BaMnGe (P4/nmm, tetragonal), -3% biaxial strain parallel to (100); r²SCAN+rVV10; magnetization M 1.32 μB per atom
Cs2MoF5 (P4/mmm, tetragonal), +0.75% biaxial strain parallel to (001); r²SCANh (remark: not the ground state); magnetization M 0.38 μB per atom
PtMnTe4 (P2/m, monoclinic); r²SCAN+rVV10 (remark: not the ground state); magnetization M 0.56 μB per atom
Mn2CoSn (F-43m, cubic), +1.2% [111] uniaxial strain; PBEsol (remark: doubtful); magnetization M 0.75 μB per atom; vs experimental value: unstrained Mn2CoSn (F-43m): saturation moment per atom 0.745 μB (polycrystal, 5 K, SQUID)
hexagonal iron germanide (P6/mmm, hexagonal); r²SCAN+rVV10; magnetization M 1.12 μB per atom; vs experimental value: FeGe (cubic B20, P213): saturation moment per atom 0.5 μB
YFe2GeSi (I4mm), -0.75% biaxial strain in the (001) plane; r2SCAN (remark: doubtful: it relaxed to a cell whose proportions differ from the given one's by over 8%); magnetization M 1.02 μB per atom
Heusler MnRu2Sb; TM; magnetization M 1.01 μB per atom
MnFe2Ni (R-3m, rhombohedral); HISS; magnetization M 2.78 μB per atom
Na3CrH6 (R-3); AK13; magnetization M 0.30 μB per atom
B2 CoFe (Pm-3m, cubic); r²SCAN+rVV10; magnetization M 2.41 μB per atom; vs experimental value: saturation moment per atom 2.42 μB (ordered alloy)
NiInCu2 (I-4m2, tetragonal), cell parameters taken from NiAgCu2; r2SCAN; magnetization M 0.00 μB per atom
LiMnO2 (P2/c); HSE06; magnetization M 0.00 μB per atom